First-principles data

Compound, Symmetry, System, Method, Remark, Result, measured
PtO2, No. 60, -, r²SCAN, -, mass per unit volume 11.72 g cm⁻³; cohesive energy E_c 4.38 eV per atom, PtO2 (phase not stated): density 10200 kg/m³ (298 K)
Pt5SnGe, P4/mmm, -, r²SCAN, -, enthalpy of formation -0.42 eV per atom, -
Ca2SnGeO6, Fm-3m, -, r²SCAN, -, mass per unit volume 5.26 g cm⁻³; cohesive energy E_c 5.21 eV per atom, -
Cu2ZnGa, No. 59, -, GGA-PBEsol, -, "fully quasi-harmonic average linear thermal expansivity at 300 K using the PBEsol functional 21.9 ×10⁻⁶ K⁻¹; fraction of the positive expansion contribution compensated by NTE modes (mode Grüneisen parameter γ_i < 0) at 300 K, calculated with PBEsol 0.0 %", -
RbK2ScV2O8, P-3m1, -, r²SCAN, -, enthalpy of formation -2.79 eV per atom, -
NaCu3S8, R-3, -, r²SCAN, -, magnetic moment 0.00 μ_B/atom, -
BiO(IO3), No. 29, -, r2SCAN+rVV10, -, min. optical phonon freq. (Γ point) 48 cm-1; highest phonon frequency at Γ with the non-analytical term correction 779 cm-1; smallest eigenvalue of the total (electronic + ionic) static dielectric tensor 17.53, -
TeO2, No. 113, -, HSE, -, calculated min. direct gap 5.02 eV, "TeO2 (alpha-TeO2 (paratellurite), P41212): smallest direct gap 3.79 eV (powder, diffuse reflectance spectroscopy)"
half-Heusler LiCdSb, -, temperature: 300, r²SCAN, -, "LTC in the direction of easiest heat flow at 300 K from the phonon Boltzmann equation at the r2SCAN level 4.04 W/m-K; isotropic average of the lattice thermal conductivity tensor at 300 K without isotopic disorder (phonon Boltzmann equation, r2SCAN meta-GGA) 4.09 W/m-K; four-phonon contribution to the total scattering rate of heat-carrying phonons at 300 K (BTE, r2SCAN) 17 %; phonon mean free path at 50% cumulative lattice thermal conductivity at 300 K (BTE, r2SCAN) 65.6 nm", -
RbAu, Pnma, -, r²SCAN, -, mass per unit volume 6.52 g cm⁻³; energy relative to competing phases -16 meV/atom; cohesive energy E_c 2.41 eV per atom, "RbAu (CsCl type, Pm-3m): density 6.78 g/cm³"
MgGa3Ge, No. 129, -, r²SCAN, -, "flat-surface absorptance averaged over the solar spectrum 22 %; plasmonic figure of merit −ε′/ε″ at 250 nm 3.32; reflectivity at 250 nm 84 %; T_vis (daylight, 10 nm thick film) 6 %", -
Ba2PCl, No. 166, -, r²SCAN, -, magnetic moment 0.00 μ_B/atom, -
InGaSi2S2, No. 11, -, HSE, -, enthalpy of formation -0.44 eV per atom, -
D023 HfAl3, -, -, "r2SCAN+rVV10, from the Fermi surface", -, average plasma frequency 4.67 eV, -
La2MgGeO6, No. 225, -, r²SCAN, -, magnetic moment 0.00 μ_B/atom, -
NbGa2Al, No. 119, -, GGA-PBEsol, -, mean atomic volume 15.5 A^3/atom, -
Sc2Rh5GeB2, P4/mbm, -, r²SCAN, -, magnetic moment 0.00 μ_B/atom, -
Pt4Se2SCl2, No. 119, -, r²SCAN, -, enthalpy of formation -0.49 eV per atom, -
ScNb2C2, R-3m, -, r²SCAN, -, magnetic moment 0.00 μ_B/atom, -
Ni3Ga4Al3, No. 229, -, r²SCAN, -, magnetic moment 0.00 μ_B/atom, -
CsBrF4, Immm, -, r²SCAN, -, high-frequency dielectric constant 2.45; min. optical phonon freq. (Γ point) 41 cm-1; highest phonon frequency at Γ with the non-analytical term correction 567 cm-1, -
BaTeO3, No. 160, -, r²SCAN, without LO-TO splitting, highest optical phonon frequency at Γ 643 cm-1, BaTeO3 (P21/m): highest zone-centre phonon 750 cm⁻¹ (infrared absorption)
AgFeSe2, No. 115, -, r²SCAN, -, DOS effective mass of electrons m_de 2.56 mₑ; m*_e along the lightest axis 1.91 mₑ; electron effective mass in the heaviest direction 4.85 mₑ; vertical energy gap from the conduction band edge to the next band up 0.41 eV; hole density-of-states effective mass 2.71 mₑ; minimum eigenvalue of the hole effective-mass tensor 0.68 mₑ, -
Cs2Tl2V2O7, No. 164, -, "r2SCAN, averaged at 300 K", -, average hole effective mass 0.75 mₑ, -
LiSc2Cd4Al, No. 123, -, GGA-PBEsol, -, magnetic moment 0.00 μ_B/atom, -
Ho2ZnTiO6, P21/m, -, "PBEsol, of the electrons alone, at long wavelengths", -, index of refraction 2.326; linear birefringence 0.102, -
K2Ga3Se4, P-6m2, -, HSE, -, calculated min. direct gap 1.93 eV, -
Li4ZnPF3, Cmcm, -, r²SCAN, -, enthalpy of formation -2.25 eV per atom, -
YSiH, No. 63, -, GGA-PBEsol, -, phonon-limited resistivity along the most conductive direction at 300 K 10.58 μΩ cm; resistivity anisotropy ρ_max/ρ_min 2.55; electron-phonon resistivity at 77 K in the Ziman approximation 1.83 μΩ cm; phonon-limited temperature coefficient of resistivity α (300 K) 0.444 % per K; τ_Drude(300 K) 24.9 fs; PBEsol plasma energy 3.49 eV, -
Sr2IrH5, No. 107, -, r²SCAN, -, calculated min. direct gap 0.81 eV, -
Li2BiSe2Br, No. 164, -, GGA-PBEsol, -, magnetic moment 0.00 μ_B/atom, -
La2C2I, No. 15, -, r²SCAN, -, mass per unit volume 5.88 g cm⁻³; cohesive energy E_c 5.78 eV per atom; density of states at the Fermi level 0.36 per eV per atom, -